* InNiAu₂ (space group I4/mmm): PBEsol ΔHf -0.1 eV per atom
* SnPbSc₂O₆ (space group R-3): r2SCAN lowest zone-centre optic mode frequency (negative when imaginary) 51.69 cm-1, κL (⊥ c, 300 K) 3.358 W/(m·K)
* GeBi₄Te₇ (space group P-3m1), -2.4% uniaxial strain along [11-20], other dimensions held: MS-PBEl computed lowest direct band-gap energy E_dir 0.490 eV; vs measured: unstrained GeBi4Te7 (layered, alternating Bi2Te3 quintuple and GeBi2Te4 septuple layers, PbBi4Te7 type, P-3m1): band gap = 0.17 eV (single crystal, 23 K, ARPES)
* RuNaF₆ (space group R-3), -1% biaxial strain in the (0001) plane: r²SCANh net magnetization 0.4 μB/atom
* Pd₂YB₂C (space group I4/mmm): HSE06 electronic DOS in a window of about ±0.2 eV centered on the Fermi energy 0.385 states/eV per atom
* In₆AsSb₅ (space group Pmm2): PBEsol Debye temperature from elastic constants 197.6 K
* Cu₂TiSi (space group F-43m): WC average volume per atom 13 Å³ per atom
* H₆O₂ICl (space group R3m), -3% biaxial strain in the (0001) plane: rVV10 (remark: without LO-TO splitting) maximum zone-center phonon frequency (no LO-TO splitting) 2909 cm-1
* B2 CuPd: r2SCAN (remark: without LO-TO splitting) maximum zone-center phonon frequency (no LO-TO splitting) 213 cm-1
* AlPt₂Mg (space group P4/mmm): PBEsol bulk elastic modulus 159 GPa
* SnAu₂Sb (space group R-3m): r2SCAN average volume per atom 23 Å³ per atom
* Al₄Ag (space group R-3m): r2SCAN phonon-induced electrical resistivity parallel to the basal plane at 300 K 4.788 uOhm cm, phonon-limited resistivity along the c axis at 300 K 5.214 uOhm cm, electron-phonon mass enhancement parameter λ 0.367, 300 K electron mean free path 18.68 nm
* GeSi₂ (space group C2/m): PBEsol (remark: without LO-TO splitting) maximum zone-center phonon frequency (no LO-TO splitting) 499 cm-1
* Cu₅Au₃ (space group Cmmm): PBEsol electronic DOS in a window of about ±0.4 eV centered on the Fermi energy 0.286 states/eV per atom, GH 47.96 GPa, isotropic Young's modulus in the Voigt–Reuss–Hill (VRH) scheme 131.6 GPa, Hill-averaged Poisson ratio 0.372, longitudinal wave velocity of the polycrystalline aggregate 4.108 km s⁻¹, shear sound speed (polycrystalline) 1.857 km s⁻¹
* CrLiSe₂ (space group R3m): PBEsol C11 104.8 GPa, C12 32.53 GPa, C13 26.06 GPa, C33 100.2 GPa, C44 -1.13 GPa, max. atomic spin moment ms 2.898 μB
* HfSe (space group P6₃/mmc): MACE-MPA-0 (machine-learned potential) (remark: without LO-TO splitting) maximum zone-center phonon frequency (no LO-TO splitting) 193 cm-1